Calculated properties

Ba2Rh2Sn (space group Immm, #71) by DFT (r2SCAN) -> bulk modulus K 46 GPa
B3 magnesium telluride, chlorine interstitial (Cl_i) by r2SCAN+rVV10, against HSE06's band edges -> donor transition level below the conduction band minimum 2.48 eV, acceptor ionization energy ΔE_A from the valence band edge 0.92 eV, deepest defect transition level, from the nearer of the VBM and CBM 0.92 eV
Ni2CrTe3 (space group P3m1) by r2SCAN+rVV10 (remark: the magnetic order is undecided) -> net magnetic moment μ 0.0 Bohr magnetons per atom
Re2Fe3Al4 (space group C2/m) by DFT (r2SCAN) -> net magnetic moment μ 0.3 Bohr magnetons per atom
Y7Sc24NbO48 (space group R-3, #148) by DFT (r2SCAN) -> bulk modulus K 177 GPa
Ba5Nb3O12F (space group P6_3/m, #176) by r2SCAN+rVV10 -> volumetric mass density 4.97 g/cm3, energy above the convex hull of competing phases 56 meV per atom, E_coh 6.43 eV atom⁻¹
Ir3Ge (space group I4/mcm, #140) by DFT (r2SCAN) -> E_form -0.1 eV atom⁻¹
TaNb2Au (space group Ama2, #40) by DFT (r2SCAN) -> atomic volume 18 A^3/atom
Al26BP27 (space group F-43m, #216), (331) surface by DFT (r2SCAN) (remark: may be polar) -> surface energy 1.3 J m-2
AcNbO4 (space group I4_1/a, #88) by DFT (r2SCAN) -> atomic volume 15 A^3/atom
Nb2MoO8 (space group P1, #1) by r2SCAN+rVV10 -> bulk modulus K 149 GPa
MgNi4O8 (space group R-3m, #166), (0001) surface by r2SCAN+U -> surface energy 1.1 J m-2
LaMg3Mn2O8 (space group Amm2, #38), (120) surface by DFT (r2SCAN) (remark: perhaps lowered by a distortion) -> surface energy 0.2 J m-2
TaGe (space group P2_13, #198), (210) surface by DFT-PBEsol -> surface energy 2.3 J m-2
Sr2Ti3O8 (space group C2/m, #12), manganese substitutional on titanium (Mn_Ti) by the study of a defect (r2SCAN, against HSE06's band edges) -> E_form (mid-gap Fermi level, growth conditions favoring the defect) -0.30 eV, formation energy of the defect on its preferred site (Fermi level at midgap, most favourable chemical potentials) -0.30 eV
CuV(PO4)2 (space group P2_1/m, #11) by r2SCAN+U+rVV10 (remark: the magnetic order is undecided) -> net magnetic moment μ 0.0 Bohr magnetons per atom
Ag5Zn8 (space group I-43m) by DFT (r2SCAN) -> modulus of rigidity 55 GPa, Young's modulus E 141 GPa
Mn2HfSe6 (space group P-3m1, #164) by hybrid DFT (HSE06) -> calculated band gap 0.0 eV
SrGaSiH (space group P3m1), (11-20) surface by r2SCAN+rVV10 -> ionization energy 4.0 eV
LaBr2F (space group Pnma, #62) by DFT (r2SCAN) -> atomic volume 29 A^3/atom
neodymium oxysulfide (space group P-3m1, #164) by hybrid DFT (HSE06) (remark: 4f levels left out) -> calculated direct band gap 4.48 eV, calculated E_g^SOC 3.85 eV; vs observed: optical gap 4.28 eV (at an unstated temperature)
TiV2N (space group C222_1, #20), (010) surface by DFT (r2SCAN) -> surface energy 2.6 J m-2
Na2HgSiTe4 (space group C2, #5) by r2SCAN+rVV10 -> volumetric mass density 5.08 g/cm3, energy above the convex hull of competing phases 45 meV per atom, E_coh 2.73 eV atom⁻¹
MgBeO2 (space group Pna21) by hybrid DFT (HSE06) -> calculated band gap 6.5 eV